When monoclinic CaAl2O4 in P2_1 is calculated with DFT (r2SCAN), the clamped-ion dielectric permittivity ε(∞) is 2.77, the lowest optical phonon frequency is 90 cm⁻¹, the highest zone-centre phonon wavenumber with the longitudinal-optical (LO) correction is 941 cm⁻¹ and the Pekar factor 1/ε_∞ − 1/ε_0 is 0.246.
We ran hybrid DFT (HSE06) on orthorhombic SnGeSeS in Pmn2_1 and found that its theoretical lowest direct bandgap is 1.65 eV and its theoretical E_g^SOC is 1.23 eV.
We ran DFT (r2SCAN) on tetragonal Zr4TiSi3 in I4/mcm (remark: the magnetic order is undecided) and found that its total magnetic moment per atom is 0.31 μB/atom.
When NbOF3 in Cc is calculated with DFT (r2SCAN), the ion-clamped dielectric constant (r²SCAN) is 2.97.
We ran r2SCAN+rVV10 on SbAsTe2Se in R3m and found that its compression modulus is 33 GPa.
When monoclinic Pt2SiS6 in C2/m is calculated with r2SCAN+rVV10, the theoretical energy band gap is 1.34 eV.
Experimentally, CaSi2 (R-3m) has a formation enthalpy of -113.4 kJ/mol (6-layer polytype, powder, 298 K, Knudsen effusion mass spectrometry and microbalance). We ran r2SCAN+rVV10 on 6R-CaSi2 and found that its ΔH_f is -0.44 eV atom⁻¹.
When monoclinic CuNOF4 in Cc is calculated with r2SCAN+rVV10, the cell volume per atom is 12.1 Å³ per atom.
We ran DFT-PBEsol on rhombohedral Sn7Sb2Te2 in R-3m and found that its compression modulus is 47 GPa.
When Al2SiSe in I-42d is calculated with r2SCAN+rVV10, the compression modulus is 67 GPa.
When monoclinic Cs2CuCdGaS4 in Cc (temperature: 300) is calculated with Boltzmann equation in PET-MAD, on a structure that the potential relaxed and DFT didn't, the wave-like tunneling fraction of κ_L at 300 K from the Boltzmann transport equation with a machine learning potential is 38.77 %, the MLIP-BTE ratio of four-phonon to total scattering for heat-conducting modes at T = 300 K is 13.8 %, the phonon MFP at 50% of cumulative κ_L at 300 K from the Boltzmann transport equation with an MLIP is 6.8 nm, the a-axis lattice thermal conductivity at 300 K (BTE, machine-learned potential) is 0.34 W/(m K), the lattice contribution to the thermal conductivity along b at 300 K (Boltzmann transport, ML interatomic potential) is 0.44 W/(m K) and the c-axis phonon thermal conductivity κ_ph at T = 300 K (Boltzmann transport equation, MLFF) is 0.44 W/(m K).
When triclinic RaSiO3 in P-1 is calculated with DFT (r2SCAN), the cell volume per atom is 17.0 Å³ per atom.